According to PBE+D3(BJ), a neutral Se monovacancy (V_Se) (next to 3 W) in ordered W0.5Mo0.5Se2 in P-6m2, #187 (relative to the pure elements, supercell of 24 atoms) has a defect formation enthalpy ΔH_f of 3.19 eV. According to DFT (PBE), Co1 Fe2 Ni1(100) in I4/mmm, #139 (d_slab = 7.3 Å) has a density of states within about 0.2 eV of the Fermi energy of 1.200 states/eV per atom, a spin polarisation of the electronic states near the Fermi level of -71.19 % and a maximum site-projected spin moment of 2.966 Bohr magnetons. At the DFT (PBEsol) level, neutral antisite Si on the Ge sublattice (Si_Ge) in Ge1 Si3 Ti2 Zr2 in P1, #1 (relative to the pure elements, supercell of 32 atoms) shows a defect formation enthalpy ΔH_f of -0.28 eV. At the PET-OMat-S (machine-learned potential) level, ordered In0.2Ga0.8Sb(11-20) in R3m, #160 (d_slab = 8.9 Å) shows a surface energy per unit area of 0.40 J/m^2. According to r2SCAN meta-GGA, a neutral O interstitial in VNbC2 in R-3m (28-atom cell) has a density of states within about 0.4 eV of the Fermi energy of 0.401 states/eV per atom. At the optB86b-vdW level, a film, in (111) orientation, of Au3 Cu1 (~9 Å thick, outermost Au replaced by Hg) shows a WF of 4.59 eV. At the PET-MAD-S 1.6+D3(BJ) (machine-learned potential) level, Ge1 S2 Se2 Sn1 in C2/m, #12 shows a lowest zone-centre optic mode frequency (negative when imaginary) of 81.09 1/cm. Experiment gives HfSe2 (P-3m1) a smallest direct gap of 2.02 eV (1T, reflectivity). According to r²SCAN+rVV10, 1T-hafnium diselenide in P-3m1, #164 has a computed lowest direct bandgap of 1.782 eV. At the PBE+D3(BJ) level, a Cd-for-Ga substitution (Cd_Ga) in beta-gallium(II) sulfide in P6_3/mmc, #194 (6.25% Cd doping) shows a cell length a of 3.640 Å, a lattice constant c of 15.28 Å, an average distance from the dopant site to its 4 nearest neighbors of 2.507 Å and a relative change in volume per atom of 0.508 %. According to MACE-MPA-0 (machine-learned potential), fcc lithium metal(110) (d_slab = 6.1 Å) has a surface energy per unit area of 0.51 J/m^2. According to PET-MAD-S 1.6 (machine-learned potential), C1 N2 Nb1 Zr2(010) in Imm2, #44 (d_slab = 9.0 Å) has a surface energy per unit area of 1.43 J/m^2. According to DFT (PBE), In3AlSb4 in Cm has a theoretical density of 5.121 g/cm³, a mean distance to the closest neighbouring atom of 2.783 Å, a cell length a of 15.31 Å, a lattice parameter b of 4.617 Å, a lattice constant c of 7.998 Å and a conventional unit-cell parameter β of 100.0 degrees. According to LAK, O1 Rb1(010) in Immm, #71 (d_slab = 11.9 Å) has an IP of 2.77 eV. At the DFT (PBE) level, Pb6 S1 Se5 in C2/m, #12 shows a cell length a of 7.574 Å, a lattice parameter b of 13.12 Å, a lattice constant c of 7.575 Å, a theoretical density of 7.817 g/cm³, a mean distance to the closest neighbouring atom of 3.059 Å and a conventional unit-cell parameter β of 109.5 degrees. At the MACE-MPA-0 (machine-learned potential) level, YNbO4 in P2/c shows an incompressibility of 143 GPa. According to DFT (PBE), Y4P2Se3 in P-43m has a cell length a of 6.614 Å, a theoretical density of 3.757 g/cm³, a mean distance to the closest neighbouring atom of 2.754 Å and a Se–neighbour distance averaged over the 4 closest atoms of 2.803 Å. According to DFT (PBE), Ga1 P1 Se4(100) in I-4, #82 (d_slab = 9.0 Å) has a mean distance to the closest neighbouring atom of 2.260 Å, a height difference between the highest and lowest nuclei in the film of 8.740 Å and a minimum interatomic distance of 2.088 Å. At the vdW-DF-cx level, a Zn-for-Be substitution (Zn_Be) (site 3 of 3) in Al4 Be5 Fe2 in C2/m, #12 (1 of 15 replaced) shows a density of states within about 0.4 eV of the Fermi energy of 0.380 states/eV per atom. According to DFT-LDA, VHfS4 in P2/m (remark: doubtful) has a formation energy per atom of -1.30 eV atom⁻¹. According to r2SCAN meta-GGA, the (110) surface of RuCuAl in F-43m (7.9 Å film) has a WF of 4.43 eV. At the r2SCAN meta-GGA level, the (001) surface of TiSe in Pnma (9.4 Å film) shows a WF of 3.98 eV. At the PBE+D3(BJ) level, neutral interstitial F (F_i) in Cu2 O4 Zn1 in Fddd, #70 (28-atom simulation cell) shows a net spin magnetic moment per cell of 1 Bohr magnetons and a maximum site-projected spin moment of 0.343 Bohr magnetons. At the DFT (PBEsol) level, delafossite PdCoO2 in R-3m, #166 shows an average volume per atom of 10.2 Å3/atom. At the DFT (PBE) level, an As-for-Ge substitution (As_Ge) in Ge1 Si1 W1 in I4mm, #107 (1 of 9 replaced) (remark: doubtful: it includes the strain energy of another functional's geometry) shows a substitution energy of 0.40 eV.